First-principles data

trigonal BiHf4Mg36N3 (P-3m1) by r2SCAN => net magnetization 0.00 μ_B/atom
triclinic zinc orthoborate (Zn3(BO3)2) (P-1) by r2SCAN+rVV10, averaged at 300 K => ⟨mh*⟩ 3.37 mₑ
orthorhombic HgAgSI (P212121) by r2SCAN+rVV10 => cell volume per atom 28.8 Å^3/atom [experimental value: HgAgSI (Pmma): volume 29.06 Å³/atom (diffraction)]
trigonal LiNa2Si2B6 (P-3m1) by r2SCAN+rVV10 => theoretical density 2.03 g/cm³, formation energy with respect to competing phases 38 meV per atom, atomization energy per atom 4.79 eV/atom
hexagonal SnFe3Ge2 (P6/mmm) by PBEsol => ΔHf -0.14 eV/atom
orthorhombic RuN6C2 (Fmm2) by r2SCAN => ΔHf 0.08 eV/atom
monoclinic AlTlS2 (0 0 1) (C2/c) by r2SCAN+rVV10 => ionization potential (semilocal DFT) 5.91 eV, electron affinity (semilocal DFT) 3.74 eV
tetragonal Al13Ti5Hf2 (1 0 0) (P4/mmm) by r2SCAN => surface energy 1.75 J/m^2